Formula, Symmetry, Case, Method, Volume per atom [A^3/atom], lab value
CaAg2GeS4, I222, +1.5% uniaxial strain along [100], LDA, 20, -
Ag₂CdLa, "R-3m, rhombohedral", -, LDA, 22, -
MoN₃Ti₂Zr₆, "C2/m, monoclinic", under uniaxial strain of -3% in the [010] direction, PET-MAD-S 1.6 (machine-learned potential), 17, -
AlNi₆Zr, "P4/mmm, tetragonal", (110)-plane biaxial strain: -1.5%, EAM (force field), 12, -
CuAlS2, P63/mmc, -1.2% uniaxial strain along [11-20], GAM, 19, unstrained CuAlS2 (I-42d): volume = 18.57 Å³/atom (diffraction)
AsCs₂PSr₂, "P4mm, tetragonal", -, r²SCAN+D3(BJ), 39, -
Cs₃LiMoO₈W, "P3m1, trigonal", -, r²SCAN, 21, -
AlNTi₂, "R-3m, rhombohedral", -, LDA, 13, -
I₅LiNaRb₃, "Imm2, orthorhombic", -, LDA, 36, -
wurtzite cadmium(II) selenide, "P6₃mc, hexagonal", (11-20)-plane biaxial strain: -1%, r²SCAN, 29, unstrained CdSe (P63mc): volume = 28.05 Å³/atom (diffraction)
Ga2Al3As5, Cm, -1.6% uniaxial strain along [100], HSE, 23, -
NaSbSe2, R-3m, -, r²SCAN, 26, -